First-principles data

Hf₃ZrC₂N₂ in R3m, (112̄0) surface, 8.1 Å thick film
functional: DFT-HSE06
DOS within ~0.2 eV of EF: 0.251 states/eV per atom

Rh₂MoO₆ in P4₂/mnm, (001) surface, 4.5 Å thick film
functional: DFT-r2SCAN
DOS within ~0.2 eV of EF: 0.419 states/eV per atom

SrGaTaO5 in C2/c, (110) surface, 10.4 Å film
functional: SCAN+rVV10
remark: doubtful: it includes the strain energy of another functional's geometry
surface energy: 1.07 J m-2

MnSnSb₂O₈ in Cmmm, neutral tin-on-antimony antisite, 24-atom simulation cell
functional: r2SCAN-L
remark: not the ground state
DOS within ~0.4 eV of EF: 0.144 states/eV per atom
spin polarization around the Fermi energy: 89.03 %
total spin moment per cell: 8.891 μB
maximum site-projected spin moment: 4.239 μB

orthorhombic CaVO3 in Pnma, (100) surface, 10.6 Å film
functional: r2SCAN+D3(BJ)
total magnetic moment per atom: 0.20 μB per atom

Zr₆AuAg in I4/mmm, neutral gold-site vacancy, 32-atom simulation cell
functional: SOGGA11
DOS within ~0.4 eV of EF: 0.906 states/eV per atom

Ni₃W in Pm3̄m
functional: PBEsol+DMFT
largest screened d-shell local moment in the paramagnetic phase: 0.140 μB
instantaneous d-shell moment (maximum over sites): 1.066 μB
effective mass enhancement: 1.215

orthorhombic germanium monosulfide, bismuth atom occupying a germanium lattice site, substituted fraction x = 1/16
functional: optB86b-vdW
remark: doubtful: it includes the strain energy of another functional's geometry
energy of substitution: 0.60 eV

Mg₂YAg in F4̄3m
functional: HSE12s
DOS within ~0.4 eV of EF: 0.516 states/eV per atom

SrRuAlO6 in P312, neutral Sr interstitial, 27-atom cell
functional: Hartree-Fock
remark: doubtful
calculated width of the largest electronic gap close to EF: 2.628 eV
calculated HOMO-LUMO gap: 0.000 eV

Hf₃ZrN₄ in P6̄m2, neutral hafnium-site vacancy (site 2 of 2), 32-site supercell, all Δμ = 0 relative to the elemental phases
functional: DFT-PBEsol
defect formation energy: 4.27 eV

Hf₂ZrVS₈ in P2/m, chlorine atom occupying a sulfur lattice site (next to 2 Hf and 1 V), substituted fraction x = 1/16
functional: r2SCAN+D3(BJ)
remark: doubtful
spin polarization around the Fermi energy: 90.16 %
total spin moment per cell: 3 μB

AgIn₂ in Fm3̄m, neutral indium-site vacancy, 24-atom simulation cell
functional: DFT (LDA)
DOS within ~0.4 eV of EF: 0.374 states/eV per atom

LaRuGe₃ in I4mm, arsenic atom occupying a germanium lattice site (5-fold site), substituted fraction x = 1/15
functional: DFT-r2SCAN
a-axis length: 4.429 angstrom
c lattice constant: 10.20 angstrom
mean nearest-neighbor distance dNN of the dopant site: 2.357 angstrom
volume change per atom: 0.300 %

Cu3PSe4 in Pmn21, Mo substituting for P, 1 in 4
functional: HSE12
calculated width of the largest electronic gap close to EF: 0.942 eV
calculated HOMO-LUMO gap: 0.942 eV
total spin moment per cell: 1 μB
maximum site-projected spin moment: 0.826 μB
experiment: undoped Cu3PSe4 (Pmn21): band gap 1.35 eV (optical band gap)

tetragonal barium molybdate, (001) surface, 6.3 Å thick film
functional: DFT-r2SCAN
ionization potential: 6.98 eV

Cd₃Ga₂HfO₈ in Cm, neutral hafnium-on-cadmium antisite (site 3 of 3), 28-atom simulation cell
functional: DFT-HSE06
average outward movement of the atoms coordinating the defect site: -0.167 angstrom
largest displacement of a host atom: 0.497 angstrom

CaLaSe₂ in I4₁/amd, (001) surface, 17.8 Å thick film
functional: r2SCAN+SOC
calculated bandgap: 0.00 eV

CdSnPSb in I2₁2₁2₁, vanadium atom occupying a tin lattice site, substituted fraction x = 1/8
functional: DFT-PBEsol
energy of substitution: 0.86 eV

Nb₂Co₂GaBi in I4̄2d, neutral bismuth-on-gallium antisite, 24-atom simulation cell
functional: DFT-HSE06
calculated width of the largest electronic gap close to EF: 1.152 eV
calculated HOMO-LUMO gap: 0.000 eV

PdFeTe2 in P-3m1, (11-20) surface, 8.0 Å film
functional: r2SCAN+rVV10
remark: doubtful: it includes the strain energy of another functional's geometry
surface energy: 0.60 J m-2

Sr₂Au₃CuGa₄ in C222, mercury atom occupying a gallium lattice site (site 1 of 3), substituted fraction x = 1/12
functional: N12
DOS within ~0.4 eV of EF: 0.448 states/eV per atom

Ba₅Sb₄ in Cmce, (001) surface, 18.0 Å thick film
functional: DFT-PBEsol
E_vac − E_CBM: 1.96 eV

RhPt₂Zn in I4/mmm, (100) surface, 7.7 Å thick film
functional: optPBE-vdW
DOS within ~0.2 eV of EF: 1.044 states/eV per atom
maximum site-projected spin moment: 0.000 μB

MoAl₅ in P6₃22, beryllium atom occupying an aluminum lattice site (site 1 of 3), substituted fraction x = 1/40
functional: DFT-PBEsol
energy of substitution: 0.87 eV

UAuSn in P63/mmc, (11-20) surface, 10.0 Å film
functional: DFT-PBEsol
surface energy: 1.05 J m-2

Al₃N₂P in Cm, silicon atom occupying an aluminum lattice site (site 5 of 6), substituted fraction x = 1/36
functional: DFT-PBEsol
remark: doubtful: the cell isn't fully relaxed
energy of substitution: 0.81 eV

PdSn in P6₃/mmc, (112̄0) surface, 6.1 Å thick film
functional: DFT-PBEsol
surface energy: 1.12 J m-2

InAl₃PAs₃ in P3m1, selenium atom occupying a phosphorus lattice site (next to 3 Al and 1 In), substituted fraction x = 1/6
functional: AM05
remark: doubtful: it includes the strain energy of another functional's geometry
energy of substitution: 0.49 eV

D024 TiPt3 in P63/mmc, (0001) surface, 15.7 Å film
functional: optB88-vdW
remark: doubtful: it includes the strain energy of another functional's geometry
surface energy: 2.03 J m-2

Zn₃Al in P4/mmm
functional: DFT-HSE06
remark: doubtful
Fermi velocity averaged over the Fermi surface: 13.18 10⁵ m/s

PdZrMoSe₆ in Cm, two-dimensional crystal, layer number N = 1
functional: MS1
remark: doubtful: it includes the strain energy of another functional's geometry
formation enthalpy: -0.66 eV/atom